{"formula": "InF3 (indium fluoride)", "sg": "R-3m", "xc": "DFT (PBEsol)", "V/N [Å³ per atom]": 17.8, "expt.": "InF3 (R-3c): volume = 15.19 Å³/atom (diffraction)"}
{"formula": "zinc-blende AlP", "sg": "F-43m", "xc": "DFT (PBEsol)", "V/N [Å³ per atom]": 20.4}